Computed values

Calculations on a substitutional arsenic impurity at the antimony site (As_Sb) (next to 2 Al and 2 Ga) in monoclinic GaAl4P2Sb3 in Cm, no. 8 (1/9 substitution) with mBJ yield a calculated widest gap near the Fermi level of 1.362 eV and a calculated gap between filled and empty levels of 1.362 eV.
Calculations on a substitutional lead impurity at the aluminum site (Pb_Al) (site 3 of 3) in tetragonal Sc2GaAl3N6 in P4mm, no. 99 (1/12 substitution) with r2SCAN meta-GGA (remark: doubtful) yield a calculated widest gap near the Fermi level of 0.617 eV.
With r²SCAN+rVV10, we obtain for AgFeS2 in I-42d a calculated widest gap near the Fermi level of 0.766 eV and a calculated gap between filled and empty levels of 0.766 eV. When AgFeS2 (I-42d) is measured, the band gap is 0.88 eV (nanostructure, optical measurements on nanowire ensembles).
Calculations on a substitutional bromine impurity at the tellurium site (Br_Te) in orthorhombic WMo3Se6Te2 in Pmm2, no. 25 (1/4 substitution) with HSE06+D3(BJ) yield a calculated widest gap near the Fermi level of 1.063 eV and a calculated gap between filled and empty levels of 0.000 eV.
With DFT-LDA, we obtain for a substitutional cesium impurity at the rubidium site (Cs_Rb) in rhombohedral RbBrF2 in R-3m, no. 166 (25% Cs-doped) a calculated widest gap near the Fermi level of 2.649 eV and a calculated gap between filled and empty levels of 2.649 eV.
With HSE06 hybrid DFT, we obtain for neutral antisite arsenic on the phosphorus sublattice (As_P) (site 4 of 4) in monoclinic In6AlP4As3 in Cm, no. 8 (42-atom simulation cell) a calculated widest gap near the Fermi level of 0.976 eV and a calculated gap between filled and empty levels of 0.976 eV.
Calculations on Te substituting for S (3-fold site) in LaCuS2 in P21/c (1 in 16) with HSE06 hybrid DFT yield a calculated widest gap near the Fermi level of 1.961 eV and a calculated gap between filled and empty levels of 1.961 eV.
Calculations on a substitutional oxygen impurity at the chlorine site (O_Cl) in tetragonal Cs2SeF2Cl4 in I4/mmm, no. 139 (1/16 substitution) with DD-r²SCANH (remark: doubtful) yield a calculated widest gap near the Fermi level of 2.788 eV.
With r²SCANh, we obtain for HfSnS2Se2 in C2 a calculated widest gap near the Fermi level of 0.781 eV and a calculated gap between filled and empty levels of 0.781 eV.
With HSE06 hybrid DFT, we obtain for a substitutional gallium impurity at the zinc site (Ga_Zn) in monoclinic Sr2ZnO3 in C2/c, no. 15 (1/4 substitution) a calculated widest gap near the Fermi level of 3.124 eV and a calculated gap between filled and empty levels of 0.000 eV.
With HSE06 hybrid DFT, we obtain for a substitutional barium impurity at the strontium site (Ba_Sr) in cubic Sr2RuAlO6 in Fm-3m, no. 225 (1/8 substitution) (remark: not the ground state) a calculated widest gap near the Fermi level of 1.793 eV, a calculated gap between filled and empty levels of 1.793 eV, a net spin moment of the cell of 12 μB and a largest spin moment on one atom of 2.062 μB.
With evGW0@r²SCAN, we obtain for orthorhombic Ca2SnO4 (calcium orthostannate) in Pbam, no. 55 a calculated widest gap near the Fermi level of 4.955 eV and a calculated gap between filled and empty levels of 4.955 eV. Experiment gives it a band gap of 5.05 eV.
With HISS, we obtain for a substitutional tellurium impurity at the sulfur site (Te_S) in a sheet of InGeS3 (16.7% Te-doped) a calculated widest gap near the Fermi level of 2.715 eV and a calculated gap between filled and empty levels of 2.715 eV.
Calculations on a neutral aluminum vacancy (V_Al) (site 2 of 2) in montebrasite (LiHAlPO5) (36-atom simulation cell) with DFT-LDA yield a calculated widest gap near the Fermi level of 5.773 eV and a calculated gap between filled and empty levels of 0.000 eV.
With r²SCAN+rVV10, we obtain for a substitutional germanium impurity at the sulfur site (Ge_S) (site 1 of 8) in monoclinic AsS2 in P21, no. 4 (1/16 substitution) a calculated widest gap near the Fermi level of 0.777 eV and a calculated gap between filled and empty levels of 0.777 eV.
With HSE06 hybrid DFT, we obtain for a substitutional lead impurity at the selenium site (Pb_Se) (site 2 of 2) in epsilon-gallium selenide (1/16 substitution) (remark: doubtful) a calculated widest gap near the Fermi level of 0.444 eV. As measured, undoped GaSe (layered bulk, P-6m2) has a band gap of 2.1 eV (photoluminescence).